At the DFT (PBE) level, monoclinic Ca2MnSbO6 [P2_1/c] shows a largest atomic moment of 3.12 μB, a magnetisation of 0.00 T and a lead of parallel spins over the best other order of -19 meV per magnetic atom. Experiment gives CoCl2 (R-3m) a volume of 21.09 Å³/atom (diffraction). According to r2SCAN+U+rVV10, tetragonal CoCl2 [P4_2/nmc] has a volume of 23.7 Å³ per atom. At the r2SCAN+rVV10 level, trigonal Rb3Lu3Te2S4 [P-3m1] shows a calculated band gap of 0.79 eV. At the HSE06, on the structure from r2SCAN+rVV10, of the electrons alone, at long wavelengths level, hexagonal NaBeAs [P6_3/mmc] shows a refractive index in HSE06 of 2.665 and a birefringence in HSE06 of 0.388. According to r2SCAN+rVV10, monoclinic Fe2HfBr10 [P2/c] has a density of 4.79 g/cm³, an energy above competing phases of 3 meV/atom and a cohesive energy of 3.43 eV/atom. At the DFT (PBE) level, antifluorite Be2Si shows a density of 2.08 g/cm³, a cohesive energy of 3.77 eV/atom and a states at Fermi level of 0.14 per eV per atom. At the hybrid DFT (HSE06) level, tetragonal KLu2F7 [P4/mbm] shows a calculated band gap of 8.32 eV. According to DFT (r2SCAN), triclinic LiHf2AsS3 [P-1] has a net magnetic moment of 0.00 μB per atom.